At the hybrid DFT (HSE06) level, B3 aluminium arsenide (remark: without LO-TO splitting) shows a maximum zone-center phonon frequency (no LO-TO splitting) of 361 cm^-1. In the lab, it shows a highest zone-centre phonon of 363 cm⁻¹ (zinc blende, Raman).

At the vdW-DF-cx level, zinc-blende BP (F-43m) (remark: without LO-TO splitting) shows a maximum zone-center phonon frequency (no LO-TO splitting) of 804 cm^-1. Measurements on BP (F-43m) find a highest zone-centre phonon of 794 cm⁻¹ (zinc blende, 300 K, Raman scattering).

According to r2SCAN+rVV10, Cs2AgBiBr6 (Fm-3m) (remark: without LO-TO splitting) has a maximum zone-center phonon frequency (no LO-TO splitting) of 182 cm^-1. Experiment gives Cs2AgBiBr6 (Fm-3m) a highest zone-centre phonon of 177 cm⁻¹ (by Raman spectroscopy, on a single crystal).

At the r2SCAN+U level, Li$_3$NiCoMnO$_6$ (C2, No. 5) (remark: without LO-TO splitting) shows a maximum zone-center phonon frequency (no LO-TO splitting) of 610 cm^-1.

According to B3LYP, 2H-stannic sulfide (P-3m1, No. 164) (remark: it relaxed far from the starting structure; without LO-TO splitting) has a maximum zone-center phonon frequency (no LO-TO splitting) of 340 cm^-1. In experiments on it, the highest zone-centre phonon is 339 cm⁻¹ (single crystal, room-temperature far-infrared reflectivity).

At the SCAN level, cryolite-type potassium hexafluoroyttrate (P2$_1$/c, No. 14) (remark: without LO-TO splitting) shows a maximum zone-center phonon frequency (no LO-TO splitting) of 470 cm^-1.

According to PET-OMAD, harmonic, on a structure that the potential relaxed and DFT didn't, tetragonal sodium tetrathioantimonate (remark: without LO-TO splitting) has a maximum zone-center phonon frequency (no LO-TO splitting) of 380 cm^-1.

According to rev-vdW-DF2, m-lanthanum orthovanadate (remark: without LO-TO splitting) has a maximum zone-center phonon frequency (no LO-TO splitting) of 875 cm^-1. As measured, LaVO4 (P21/c) has a highest zone-centre phonon of 882 cm⁻¹ (single crystal, polarized Raman).

According to LAK, orthorhombic palladium diselenide (Pbca, No. 61) (remark: without LO-TO splitting) has a maximum zone-center phonon frequency (no LO-TO splitting) of 270 cm^-1. As measured, it has a highest zone-centre phonon of 271.5 cm⁻¹ (orthorhombic puckered pentagonal layered, 300 K, Raman).

According to PBEsol, harmonic, on the crystal relaxed again in that, zircon-type holmium(III) phosphate (remark: without LO-TO splitting) has a maximum zone-center phonon frequency (no LO-TO splitting) of 1042 cm^-1. When it is measured, the highest zone-centre phonon is 1055 cm⁻¹ (295 K, micro-Raman).

According to r2SCAN0, K2CrO4 (Pnma) (remark: without LO-TO splitting) has a maximum zone-center phonon frequency (no LO-TO splitting) of 1021 cm^-1.

According to MS2, 3R-copper indium oxide (remark: without LO-TO splitting) has a maximum zone-center phonon frequency (no LO-TO splitting) of 664 cm^-1. Experimentally, CuInO2 (R-3m) has a highest zone-centre phonon of 678 cm⁻¹ (3-layer polytype, powder, Raman).

According to HSE06+D3, KLuW2O8 (C2/c) (remark: without LO-TO splitting) has a maximum zone-center phonon frequency (no LO-TO splitting) of 975 cm^-1.

According to LAK, ZrSnS3 (Pnma) (remark: without LO-TO splitting) has a maximum zone-center phonon frequency (no LO-TO splitting) of 331 cm^-1. When ZrSnS3 (Pnma) is measured, the highest zone-centre phonon is 331.5 cm⁻¹ (single crystal, 5 K, Raman).

At the B3LYP level, chalcopyrite AgGaS2 (I-42d) (remark: without LO-TO splitting) shows a maximum zone-center phonon frequency (no LO-TO splitting) of 342 cm^-1. In the lab, AgGaS2 (I-42d) shows a highest zone-centre phonon of 368 cm⁻¹ (a transverse E mode).

At the RPBE level, rock-salt rubidium bromide (remark: without LO-TO splitting) shows a maximum zone-center phonon frequency (no LO-TO splitting) of 62 cm^-1. In the lab, RbBr (Fm-3m) shows a highest zone-centre phonon of 88 cm⁻¹ (film, far-infrared transmission).

According to revPBE+D3, gray tin (elemental tin) (remark: without LO-TO splitting) has a maximum zone-center phonon frequency (no LO-TO splitting) of 185 cm^-1. When Sn (alpha (diamond cubic), Fd-3m) is measured, the highest zone-centre phonon is 196.7 cm⁻¹ (film, 300 K, Raman mapping).

At the PBEsol, harmonic, on the crystal relaxed again in that level, mohite (dicopper tin trisulfide) (remark: without LO-TO splitting) shows a maximum zone-center phonon frequency (no LO-TO splitting) of 347 cm^-1.

According to r2SCANh, sulvanite Cu3VS4 (P-43m) (remark: without LO-TO splitting) has a maximum zone-center phonon frequency (no LO-TO splitting) of 461 cm^-1.

According to DFT (LDA), wurtzite ZnO (P63mc) (remark: without LO-TO splitting) has a maximum zone-center phonon frequency (no LO-TO splitting) of 554 cm^-1. In experiments on it, the highest zone-centre phonon is 551.7 cm⁻¹ (single crystal, 10 K, inelastic neutron scattering).

At the r2SCANh level, rock-salt lead monoselenide (Fm-3m, No. 225) (remark: without LO-TO splitting) shows a maximum zone-center phonon frequency (no LO-TO splitting) of 22 cm^-1. Measurements on it find a zone-centre TO phonon of 44 cm⁻¹ (NaCl type, 77 K).

At the hybrid DFT (HSE06) level, potassium triniobate (KNb$_3$O$_8$) (Cmcm, No. 63) (remark: without LO-TO splitting) shows a maximum zone-center phonon frequency (no LO-TO splitting) of 1022 cm^-1.

At the PET-OMat, harmonic, on a structure that the potential relaxed and DFT didn't level, copper cobalt tin sulphide (Cu$_2$CoSnS$_4$) (I-42m, No. 121) (remark: without LO-TO splitting) shows a maximum zone-center phonon frequency (no LO-TO splitting) of 318 cm^-1.

At the r2SCAN0 level, Ti$_2$AlC MAX phase (P6$_3$/mmc, No. 194) (remark: without LO-TO splitting) shows a maximum zone-center phonon frequency (no LO-TO splitting) of 671 cm^-1.